DFT results

When Hf2TeSe3 (P-3m1) is calculated with r²SCAN+D3(BJ) (remark: doubtful: the average over energy may be far from the value at the Fermi level itself, and can even change the other way), the electronic DOS in a window of about ±0.4 eV centered on the Fermi energy is 0.063 states/eV per atom.
When the (1 0 0) face of tetragonal LiBeAs (P4/nmm) (t_film = 5.6 Å) is calculated with HSE06@PBE, the computed band-gap energy is 1.10 eV.
We ran rev-vdW-DF2 on a sheet of rhombohedral GeBiSbS4 (R3m) (2-layer) and found that its cleaving energy is 0.32 J m-2.
We ran r2SCAN on Fe substituting for Co in Co2NiSi6 (P-3m1) (25% Fe) and found that its electronic DOS in a window of about ±0.4 eV centered on the Fermi energy is 0.308 states/eV per atom.
When the (0 1 0) face of monoclinic Sn2GeSeTe2 (P21/m) (t_film = 8.7 Å) is calculated with PBE, the electron affinity χ is 3.98 eV.
We ran PET-MAD-S 1.6 (machine-learned potential) on a neutral Nb vacancy (site 1 of 2) in HfNb2TiSi4 (R3m) (32-atom cell, from the pure elements) and found that its energy of formation is 1.82 eV.
When carbon on the nitrogen site (site 5 of 6) in trigonal Ga2AlN3 (P3m1) (5.56% C doping) is calculated with PBE (remark: doubtful), the net magnetic moment of the simulation cell (spin only) is 0.000 Bohr magnetons and the maximum atom-resolved spin moment is 0.000 Bohr magnetons.
We ran PBEsol on Ga substituting for Sn (next to 1 Ge and 3 Si) in Sn2GeSi (R3m) (1 in 14) (remark: doubtful) and found that its energy of substitution is 0.03 eV.
We ran r2SCAN on a sheet of Bi2Br5Cl and found that its ⟨d_NN⟩ is 2.826 angstrom, its thickness between the outermost atoms is 3.362 angstrom, its unit-cell edge length a is 7.278 angstrom, its b-axis lattice constant is 12.42 angstrom, its avg. distance from Br to its 2 NNs is 2.882 angstrom and its avg. distance from Cl to its 2 NNs is 2.743 angstrom.
We ran HSE06@PBE on the (11-20) face of hexagonal Li3Sb (P63/mmc) (t_film = 6.8 Å) and found that its computed min. direct gap is 1.415 eV. Measurements on Li3Sb (Fm-3m) find a smallest direct gap of 3.1 eV (film, optical).
We ran PBEsol on the (11-20) face of trigonal Pd2AgSn2 (P3m1) (t_film = 6.7 Å) (remark: doubtful) and found that its electronic DOS in a window of about ±0.2 eV centered on the Fermi energy is 0.389 states/eV per atom.
We ran r²SCAN+D3(BJ) on a sheet of monoclinic SnSSe (Cm) (1L nanosheet) and found that its computed min. direct gap is 1.243 eV.
When a sheet of MoWSeTe3 is calculated with MACE-MPA-0 (machine-learned potential), the mixing energy relative to isostructural W2SeTe3 and Mo2SeTe3 sheets is 13.91 meV per atom.
When a sheet of beta-GaSe (P63/mmc) (3 layers) is calculated with PBE+D3(BJ), the ionization potential is 5.30 eV. Measurements on GaSe (phase not stated) find an ionisation energy of 5.4 eV.
We ran PBE on the (010) surface of GaAl4AsSb4 (P1) (4.3 Å film) and found that its electron affinity χ is 3.70 eV.
When the (1 1 0) face of alpha-WP2 (t_film = 11.6 Å) is calculated with LDA, the work function φ is 5.00 eV.
We ran PBE on the (10-10) surface of TaNb2N3 (R32) (5.9 Å film) and found that its surface formation energy is 2.88 J m-2.
We ran EAM (force field) on the (10-10) face of 4H-Ag (t_film = 10.2 Å) and found that its surface formation energy is 0.66 J m-2. Experiment gives Ag (Fm-3m) a mean surface energy of 1.14 J/m².
We ran rev-vdW-DF2 on a sheet of Mo2SeTe3 (P21/m) (1 layer) (remark: doubtful) and found that its electron affinity χ is 4.18 eV.
We ran r²SCAN+rVV10 on tantalum on the titanium site in orthorhombic TiSiO4 (Cmmm) (1-in-4 replacement) (remark: doubtful: it includes the strain energy of another functional's geometry) and found that its energy of substitution is 1.07 eV.
We ran PBE+D3(BJ) on the (11-20) face of rhombohedral CdHgTe2 (R3m) (t_film = 4.6 Å) and found that its electron affinity χ is 3.24 eV.
We ran HSEsol on rhombohedral HgZnSeTe (R3m) and found that its computed min. direct gap is 0.486 eV.
When the (0 0 1) face of rocksalt LuN (t_film = 14.3 Å) is calculated with WC (remark: doubtful: it includes the strain energy of another functional's geometry), the surface formation energy is 1.32 J m-2.
We ran PBEsol on the (0 1 0) face of monoclinic Ga2AlP2As (Cm) (t_film = 3.9 Å) and found that its electron affinity χ is 3.80 eV.
When triclinic Cu2ZnSnSTeSe2 (P1) is calculated with PBEsol, the mixing energy relative to Cu2ZnSnSSe3 and Cu2ZnSnSTe3 in the P1 structure is 4.335 meV per atom.
We ran HSE06@PBE on the (10-10) face of 2H-GaP (t_film = 13.2 Å) and found that its ionization potential is 5.60 eV. Experimentally, GaP (F-43m) has an ionisation energy of 5.83 eV (photothreshold).
When the (1 0 0) face of tetragonal SrZnNF (P4/nmm) (t_film = 5.5 Å) is calculated with PBEsol, the electron affinity χ is 2.80 eV.
When nitrogen on the oxygen site in xenotime-type LaPO4 (1-in-24 replacement) is calculated with PBE, the unit-cell edge length a is 7.321 angstrom, the c is 6.349 angstrom, the ⟨d_NN⟩ at the dopant site is 1.639 angstrom and the relative change in mean atomic volume is 0.610 %.
We ran PBEsol on hafnium on the lanthanum site in La2Zr2O7 pyrochlore (1-in-8 replacement) and found that its unit-cell edge length a is 10.69 angstrom, its average bond length at the dopant site (8 nearest neighbors) is 2.483 angstrom and its relative change in mean atomic volume is -1.284 %.
We ran MACE-MPA-0+D3(BJ) (machine-learned potential) on rhombohedral YGaAl2O6 (R3) and found that its polycrystalline shear modulus in the Voigt-Reuss-Hill approximation is 86.27 GPa, its Hill-averaged Young's modulus is 223.8 GPa, its highest Γ-point phonon frequency of the simulation cell is 722.7 cm^-1, its mixing energy relative to GaAlO3 and YAlO3 in the R32 structure is -7.398 meV per atom, its polycrystalline Poisson's ratio ν (Hill average) is 0.297 and its longitudinal acoustic velocity (polycrystalline average) is 7.682 km/s.
We ran revPBE on the (0 1 0) face of orthorhombic HfPdSi (Pnma) (t_film = 7.7 Å) (remark: doubtful: it includes the strain energy of another functional's geometry) and found that its surface formation energy is 2.10 J m-2.
We ran r²SCAN+rVV10 on aluminum on the tin site in hexagonal Fe3Sn (P63/mmc) (1-in-6 replacement) (remark: doubtful: it includes the strain energy of another functional's geometry) and found that its energy of substitution is -0.53 eV.